{"compound": "Y₃ScO₆", "space_group": "R3, no. 146", "method": "PBE", "volume per atom [A^3/atom]": 14.0}
{"compound": "CuBiSCl₂", "space_group": "Cmcm, no. 63", "method": "PBE+D3(BJ)", "volume per atom [A^3/atom]": 21.3, "expt.": "volume 21.81 Å³/atom (diffraction)"}
{"compound": "PZT 50/50", "space_group": "R3m, no. 160", "system": "(0001) in-plane biaxial strain of -0.5%", "method": "PBE", "volume per atom [A^3/atom]": 13.8}
{"compound": "InGaAsSb", "space_group": "Pmm2", "system": "+1.2% biaxial strain in the (100) plane", "method": "PBEsol", "volume per atom [A^3/atom]": 28.9}
{"compound": "TiSi3O8", "space_group": "Cmmm", "system": "-1.6% biaxial strain in the (100) plane", "method": "PBEsol", "volume per atom [A^3/atom]": 8.3}
{"compound": "SnSi₂O₆", "space_group": "C2, no. 5", "system": "9 GPa", "method": "PBE", "volume per atom [A^3/atom]": 12.1}
{"compound": "GaAl₃AsSb₃", "space_group": "R3m, no. 160", "method": "SevenNet-l3i5 (machine-learned potential)", "volume per atom [A^3/atom]": 28.4}
{"compound": "beta-rhenium tetrachloride", "space_group": "P2/c, no. 13", "method": "PBE+D3(BJ)", "volume per atom [A^3/atom]": 24.0}
{"compound": "Cd₂ZnTe₃", "space_group": "I4̄m2, no. 119", "system": "(001) in-plane biaxial strain of -2%", "method": "MACE-MPA-0 (machine-learned potential)", "volume per atom [A^3/atom]": 33.8}
{"compound": "WMo3", "space_group": "C2/m", "system": "Immm order", "method": "PBEsol", "volume per atom [A^3/atom]": 15.4}
{"compound": "MgTaNbO₆", "space_group": "P4̄2₁m, no. 113", "system": "(001) in-plane biaxial strain of -2.4%", "method": "PBEsol", "volume per atom [A^3/atom]": 11.0}
{"compound": "In₃Ga₂AlN₆", "space_group": "Cm, no. 8", "method": "PBEsol", "volume per atom [A^3/atom]": 13.2}
{"compound": "PdPt₂", "space_group": "P6₃/mmc, no. 194", "method": "SevenNet-l3i5 (machine-learned potential)", "volume per atom [A^3/atom]": 15.9}
{"compound": "TaCrRu₂N₄", "space_group": "P3m1, no. 156", "method": "PBEsol", "volume per atom [A^3/atom]": 9.8}
{"compound": "half-Heusler TmNiSb", "method": "PET-OMat-S (machine-learned potential)", "volume per atom [A^3/atom]": 20.7, "expt.": "volume 20.26 Å³/atom (diffraction)"}
{"compound": "ordered Ge₀.₈₇₅Si₀.₁₂₅C", "space_group": "P3m1, no. 156", "method": "rev-vdW-DF2", "volume per atom [A^3/atom]": 12.9}